{"formula": "Ba-I", "xc": "DFT-PBE", "elastic constant C44 [GPa]": 10.37, "Poisson's ratio (Hill average)": 0.232, "longitudinal speed of sound in a polycrystal [km/s]": 2.145, "transverse speed of sound in a polycrystal [km/s]": 1.267, "elastic Debye temperature [K]": 104.7, "measured": "C44 = 9.5 GPa (300 K, inelastic neutron scattering), Poisson's ratio = 0.28 (A2, 298 K), longitudinal speed of sound = 2080 m/s (bcc, 293 K), transverse speed of sound = 1160 m/s, or 1.16 km/s (W type (bcc)), Debye temperature = 110 K (bcc)"}
{"formula": "CaHfNi10", "sg": "P6/mmm", "xc": "PET-OMat-S (machine-learned potential)", "elastic constant C44 [GPa]": 71.27}
{"formula": "trigonal C2 Ge2 Nb1 Si3", "sg": "P3m1, trigonal", "xc": "PET-MAD-S 1.6 (machine-learned potential)", "elastic constant C44 [GPa]": 32.43, "Poisson's ratio (Hill average)": 0.331, "longitudinal speed of sound in a polycrystal [km/s]": 6.356, "transverse speed of sound in a polycrystal [km/s]": 3.194, "elastic Debye temperature [K]": 421.8}
{"formula": "cubic Al3 Ni1", "sg": "Pm-3m, cubic", "xc": "DFT-PBE", "elastic constant C44 [GPa]": 26.17, "Poisson's ratio (Hill average)": 0.355, "longitudinal speed of sound in a polycrystal [km/s]": 6.263, "transverse speed of sound in a polycrystal [km/s]": 2.971, "elastic Debye temperature [K]": 410.6}
{"formula": "trigonal B1 In1 Sb2", "sg": "P3m1, trigonal", "xc": "PET-OMat-S (machine-learned potential)", "elastic constant C44 [GPa]": 17.57}
{"formula": "LaTiO2Se", "sg": "P4/mmm", "xc": "MACE-MPA-0 (machine-learned potential)", "elastic constant C44 [GPa]": 7.01, "Poisson's ratio (Hill average)": 0.370}
{"formula": "cubic Cr", "sg": "Im-3m, cubic", "xc": "DFT-PBE", "elastic constant C44 [GPa]": 98.23, "Poisson's ratio (Hill average)": 0.291, "longitudinal speed of sound in a polycrystal [km/s]": 7.580, "transverse speed of sound in a polycrystal [km/s]": 4.117, "elastic Debye temperature [K]": 607.7, "measured": "C44 = 100 GPa (bcc, single crystal, 300 K, adiabatic), Poisson's ratio = 0.21 (isotropic), longitudinal speed of sound = 6.612 km/s (298 K, quasi-isotropic), transverse speed of sound = 4005 m/s (293 K), Debye temperature = 630 K (compiled low-temperature limit)"}
{"formula": "tetragonal Cd5 Se1 Te4", "sg": "I4/mmm, tetragonal", "xc": "MACE-MPA-0 (machine-learned potential)", "elastic constant C44 [GPa]": 17.31, "Poisson's ratio (Hill average)": 0.311, "longitudinal speed of sound in a polycrystal [km/s]": 3.151, "transverse speed of sound in a polycrystal [km/s]": 1.649, "elastic Debye temperature [K]": 180.8}
{"formula": "rhombohedral S2 Se2 Te1 Zn5", "sg": "R3m, rhombohedral", "xc": "Stillinger-Weber (force field)", "elastic constant C44 [GPa]": 29.13}
{"formula": "cuprite Cu2O", "xc": "DFT-r2SCAN", "elastic constant C44 [GPa]": 5.80, "Poisson's ratio (Hill average)": 0.472, "longitudinal speed of sound in a polycrystal [km/s]": 4.727, "transverse speed of sound in a polycrystal [km/s]": 1.085, "elastic Debye temperature [K]": 157.6, "measured": "C44 = 12.14 GPa (293 K, ultrasonic pulse echo), Poisson's ratio = 0.453 (Cu2O type, 293 K, Hill average from single-crystal elastic constants, ultrasonic pulse), longitudinal speed of sound = 4.5 km/s (single crystal), Debye temperature = 188 K (cuprite, 298 K)"}
{"formula": "half-Heusler MgPtSb", "xc": "DFT-PBE", "elastic constant C44 [GPa]": 38.00, "Poisson's ratio (Hill average)": 0.328, "longitudinal speed of sound in a polycrystal [km/s]": 3.904, "transverse speed of sound in a polycrystal [km/s]": 1.976, "elastic Debye temperature [K]": 237.7}
{"formula": "tetragonal Ga1 Nb1 O6 Pb2", "sg": "P4/mmm, tetragonal", "xc": "MACE-MPA-0 (machine-learned potential)", "elastic constant C44 [GPa]": 65.20, "Poisson's ratio (Hill average)": 0.301, "longitudinal speed of sound in a polycrystal [km/s]": 5.526, "transverse speed of sound in a polycrystal [km/s]": 2.947, "elastic Debye temperature [K]": 414.7}
{"formula": "rhombohedral Fe1 Mn2 Te3", "sg": "R-3c, rhombohedral", "xc": "PET-OMat-S (machine-learned potential)", "elastic constant C44 [GPa]": 31.20, "Poisson's ratio (Hill average)": 0.193, "longitudinal speed of sound in a polycrystal [km/s]": 3.098, "transverse speed of sound in a polycrystal [km/s]": 1.912, "elastic Debye temperature [K]": 225.4}
{"formula": "tetragonal Co1 Mo1 Ru1 Ti3", "sg": "P4mm, tetragonal", "xc": "MACE-MPA-0 (machine-learned potential)", "elastic constant C44 [GPa]": 45.53, "Poisson's ratio (Hill average)": 0.345, "longitudinal speed of sound in a polycrystal [km/s]": 5.844, "transverse speed of sound in a polycrystal [km/s]": 2.845, "elastic Debye temperature [K]": 389.8}
{"formula": "trigonal Ge11 Sn1", "sg": "P3m1, trigonal", "xc": "DFT-r2SCAN", "elastic constant C44 [GPa]": 40.02, "Poisson's ratio (Hill average)": 0.207, "Vickers hardness (empirical estimate) [GPa]": 7.269, "longitudinal speed of sound in a polycrystal [km/s]": 4.946, "transverse speed of sound in a polycrystal [km/s]": 3.005, "elastic Debye temperature [K]": 343.6}
{"formula": "GaAlNP", "sg": "P3m1", "xc": "DFT-PBEsol", "elastic constant C44 [GPa]": 48.51}
{"formula": "LuGa3", "sg": "Pm-3m", "xc": "rev-vdW-DF2", "elastic constant C44 [GPa]": 39.65, "Poisson's ratio (Hill average)": 0.268, "longitudinal speed of sound in a polycrystal [km/s]": 3.757, "transverse speed of sound in a polycrystal [km/s]": 2.116, "elastic Debye temperature [K]": 266.1, "measured": "Debye temperature = 187 K (single crystal, Grüneisen-Bloch fit to resistivity)"}
{"formula": "rhombohedral Cd2 Ga1 In3 O8", "sg": "R-3m, rhombohedral", "xc": "MACE-MPA-0 (machine-learned potential)", "elastic constant C44 [GPa]": 41.81, "Poisson's ratio (Hill average)": 0.342, "longitudinal speed of sound in a polycrystal [km/s]": 5.410, "transverse speed of sound in a polycrystal [km/s]": 2.652, "elastic Debye temperature [K]": 369.8}
{"formula": "tetragonal Bi1 Ca1 Eu1", "sg": "I4/mmm, tetragonal", "xc": "SevenNet-0 (machine-learned potential)", "elastic constant C44 [GPa]": 8.60, "Poisson's ratio (Hill average)": 0.336, "longitudinal speed of sound in a polycrystal [km/s]": 2.415, "transverse speed of sound in a polycrystal [km/s]": 1.201, "elastic Debye temperature [K]": 122.4}
{"formula": "tetragonal Ge1 S1 Sn1 Te1", "sg": "P4/mmm, tetragonal", "xc": "PET-OMat-S (machine-learned potential)", "elastic constant C44 [GPa]": 12.98, "Poisson's ratio (Hill average)": 0.305, "longitudinal speed of sound in a polycrystal [km/s]": 4.031, "transverse speed of sound in a polycrystal [km/s]": 2.136, "elastic Debye temperature [K]": 237.1}
{"formula": "tetragonal O6 Ru1 Sr2 Zr1", "sg": "P4/mmm, tetragonal", "xc": "SevenNet-0 (machine-learned potential)", "elastic constant C44 [GPa]": 54.55}
{"formula": "trigonal C1 Cd1 Si1 Te1", "sg": "P3m1, trigonal", "xc": "MACE-MPA-0 (machine-learned potential)", "elastic constant C44 [GPa]": 11.10, "Poisson's ratio (Hill average)": 0.387, "longitudinal speed of sound in a polycrystal [km/s]": 3.596, "transverse speed of sound in a polycrystal [km/s]": 1.544, "elastic Debye temperature [K]": 184.5}
{"formula": "rock-salt SrO", "sg": "Fm-3m, cubic", "xc": "revPBE+D3(BJ)", "elastic constant C44 [GPa]": 52.92, "measured": "C44 = 59 GPa (cubic, single crystal, 300 K)"}
{"formula": "hexagonal As2 Se3 Y4", "sg": "P-6m2, hexagonal", "xc": "PET-MAD-S 1.6+D3(BJ) (machine-learned potential)", "elastic constant C44 [GPa]": 18.94, "Poisson's ratio (Hill average)": 0.317, "longitudinal speed of sound in a polycrystal [km/s]": 4.481, "transverse speed of sound in a polycrystal [km/s]": 2.319, "elastic Debye temperature [K]": 255.8}
{"formula": "rock-salt ZrC", "sg": "Fm-3m", "xc": "DFT-PBEsol", "elastic constant C44 [GPa]": 154.1, "Poisson's ratio (Hill average)": 0.211, "longitudinal speed of sound in a polycrystal [km/s]": 8.297, "transverse speed of sound in a polycrystal [km/s]": 5.024, "elastic Debye temperature [K]": 707.8, "measured": "C44 = 159.3 GPa (cubic, single crystal, 298 K), Poisson's ratio = 0.196 (cubic, polycrystal, 293 K), longitudinal speed of sound = 8.24 km/s (298 K), Debye temperature = 587 K (diffraction)"}
{"formula": "CdHg4S4Te", "sg": "R3m", "xc": "MACE-MPA-0 (machine-learned potential)", "elastic constant C44 [GPa]": 12.03}
{"formula": "CoNi3Al8", "sg": "P4/mmm", "xc": "SevenNet-l3i5 (machine-learned potential)", "elastic constant C44 [GPa]": 27.16}
{"formula": "trigonal Cd4 S1 Se2 Te1", "sg": "P3m1, trigonal", "xc": "DFT-PBE", "elastic constant C44 [GPa]": 12.10, "Poisson's ratio (Hill average)": 0.354, "longitudinal speed of sound in a polycrystal [km/s]": 3.441, "transverse speed of sound in a polycrystal [km/s]": 1.634, "elastic Debye temperature [K]": 175.4}
{"formula": "In3P2Sb", "sg": "P3m1", "xc": "r2SCAN+D3(BJ)", "remark": "doubtful", "elastic constant C44 [GPa]": 24.77, "Poisson's ratio (Hill average)": 0.305, "Vickers hardness (empirical estimate) [GPa]": 3.797, "longitudinal speed of sound in a polycrystal [km/s]": 4.170, "transverse speed of sound in a polycrystal [km/s]": 2.207, "elastic Debye temperature [K]": 241.0}
{"formula": "rhombohedral Ru3 W2", "sg": "R-3m, rhombohedral", "xc": "PET-OMat-S (machine-learned potential)", "elastic constant C44 [GPa]": 98.55}
{"formula": "rhombohedral N4 Nb1 Ta2 Ti1", "sg": "R3m, rhombohedral", "xc": "PET-MAD-S 1.6 (machine-learned potential)", "elastic constant C44 [GPa]": 160.3, "Poisson's ratio (Hill average)": 0.312, "longitudinal speed of sound in a polycrystal [km/s]": 5.836, "transverse speed of sound in a polycrystal [km/s]": 3.052, "elastic Debye temperature [K]": 464.4}
{"formula": "rhombohedral C4 W3 Zr1", "sg": "R-3m, rhombohedral", "xc": "SevenNet-l3i5 (machine-learned potential)", "elastic constant C44 [GPa]": 78.58, "Poisson's ratio (Hill average)": 0.406, "longitudinal speed of sound in a polycrystal [km/s]": 5.464, "transverse speed of sound in a polycrystal [km/s]": 2.173, "elastic Debye temperature [K]": 328.9}